compound, symmetry, system, functional, remark, result, experiment
BP, P63/mmc, -, DFT (PBE), -, calculated band gap E_g 0.00 eV, BP (F-43m): band gap = 2.0 eV (300 K)
wurtzite ZnTe, P63mc, "(11-20) surface, 6.4 Å film", HSE06@PBE, -, calculated smallest valence-to-conduction band gap at the same k-point 3.077 eV, "ZnTe (P63mc): optical gap = 3.13 eV (nanostructure, 1.5 nm, (11-20) face, UV-Vis absorption)"
Zr2AlC MAX phase, P63/mmc, "neutral C vacancy, 32-atom cell", DFT (PBEsol), -, average outward displacement of the defect's nearest neighbors 0.062 Å; greatest distance moved by any host atom 0.063 Å, -
alpha-Ga2O3, -, -, DFT (PBE), doubtful: it includes the strain energy of another functional's geometry, formation energy per atom -1.78 eV atom⁻¹, "Ga2O3 (monoclinic, C2/m): formation enthalpy = -1089.1 kJ/mol, or -2.2576 eV/atom (298 K)"
monoclinic AlIn3Ga2Te4S4, Pm, "neutral Te vacancy (V_{Te}) (next to 2 Al, 1 Ga and 1 In), vs. pure elements, 28 atoms/cell", r2SCAN meta-GGA, -, formation energy 0.67 eV, -
rhombohedral NbTi3C4, R-3m, "neutral C vacancy (V_{C}) (next to 6 Ti), supercell size: 32 atoms", DFT-LDA, -, average outward displacement of the defect's nearest neighbors 0.083 Å; greatest distance moved by any host atom 0.087 Å, -
orthorhombic ScTiN2, Pmmn, "neutral Ti vacancy (V_{Ti}), supercell size: 32 atoms", DFT-LDA, -, DOS within ~0.4 eV of E_F 0.197 states/eV per atom, -
La3LuO6, Cm, -, DFT (PBE), -, electron effective mass 1.30 m_0, -
cubic Ga4PN3, P-43m, -, DFT (PBEsol), -, mean atomic volume 13.3 Å³ per atom, -
rhombohedral HfSiC2, R3m, "(11-20) surface, t_film = 8.3 Å", DFT (PBE), -, surface energy σ 1.45 J m-2, -
CoCO3, R-3c, "Cd substituting for Co, 1 in 8", LDA+U, not the ground state, net spin magnetisation per cell 21 Bohr magnetons; maximum local spin moment 2.665 Bohr magnetons, -
SiP, -, sheet, SCAN, -, electron affinity (EA) 3.91 eV, -